DFT results

Crystal; Space group; Case; Method; Remark; Result; expt.
TiCuAl3; P3m1; (11-20) surface, 8.3 Å film; GGA-PBEsol; -; "nearest-neighbor distance averaged over all atoms 2.544 Å; extent of the slab's atomic coordinates along the surface normal 6.361 Å; min. internuclear distance 2.457 Å"; -
ZnP2; P41212; (001) surface, 4.6 Å film; HSE06@PBE; -; ionization energy 5.48 eV; -
magnesium silicon nitride (MgSiN₂); R-3m, rhombohedral; (11-20) facet, 5.7 Å thin film; GGA-PBE; doubtful: it includes the strain energy of another functional's geometry; E_surf 1.69 J m⁻²; -
PdSe2; Pa-3; (001) surface, 6.3 Å film; GGA-PBEsol; -; E_vac − EF 5.05 eV; PdSe2 (puckered pentagonal layered, Pbca): work function 4.88 eV (film, 20 layers, Kelvin probe force microscopy)